First-principles data

[r2SCAN] iron indium silicide Fe5In2Si (I4/mmm): density ρ = 7.96 g/cm³, energy above the lowest-energy combination of other phases = 219 meV per atom, cohesive energy E_c = 4.00 eV per atom, DOS(E_F) = 0.71 per eV per atom
[r2SCAN] YNi4Pt (Cmmm), neutral Ni vacancy: change in net magnetic moment per vacancy = -0.44 μB
[r2SCAN] scandium copper oxide Sc6Cu2O (P2_1/c), (110) facet: surface energy per unit area = 1.6 J m-2
[r2SCAN+rVV10] Al7TaSi16O48 (P1), spin polarisation off: cell volume per atom = 12 Å3/atom
[r2SCAN] Sc4SiTe3 (P2/c), (10-1) surface: work function φ = 3.5 eV
[r2SCAN] gadolinium aluminum silicide GdAlSi (I4_1md): mean energy for a set of vacant lattice sites = 1.22 eV
[r2SCAN] Li2ScIn2 intermetallic (I4/mmm) (remark: the magnetic order is undecided): max. atomic moment = 0.31 μB, saturation magnetic polarisation J_s = 0.00 T, magnitude of the spin polarisation P at the Fermi energy = 0.00 %, energy of the lowest non-ferromagnetic order relative to the ferromagnetic state = -1 meV per magnetic atom
[r2SCAN] La3ZrPd12 intermetallic (P4/mmm): magnetic moment = 0.0 μ_B/atom
[r2SCAN+DMFT at 600 K with a fixed double counting] Heusler TiCo2Si, double counting: fixed, kelvin: 600: relative DMFT spectral weight of the magnetic ions at the poorer gap edge (taken as 0 for no gap or a gap set by a wide band) = 0.00 %
[r2SCAN+rVV10] Pr5AgSn3 intermetallic (P6_3/mcm), (10-10) facet: work function φ = 3.9 eV
[r2SCAN] zinc beryllium telluride ZnBeTe2 (I-42d): E_form = -0.5 eV per atom
[r2SCAN] Co14Al intermetallic (P4_2/mnm), O_i: excess volume of the cell with one added O atom over the pristine cell = 9.6 Å^3, O-induced change in net cell magnetic moment (one atom added) = 0.11 μB
[r2SCAN+rVV10] hexaiodobenzene (C6I6): E_form = 0.5 eV per atom
[the study of doping limits (r2SCAN+rVV10, against HSE06's band edges)] rhombohedral Bi2Te3 (R-3m): E_F − E_V at the p-type doping limit = -0.15 eV, n-type dopability limit below the conduction-band minimum (CBM) = -0.02 eV
[HSE06] Bi2YO4Cl (P4/mmm): calculated E_g^dir = 2.78 eV, calculated E_gap with SO coupling = 2.20 eV; vs experiment: band gap 2.5 eV (powder, diffuse reflectance)
[r2SCAN] thallium niobium oxide Tl4Nb4O13 (F-43m): modulus of rigidity (G) = 75 GPa, Young's modulus = 192 GPa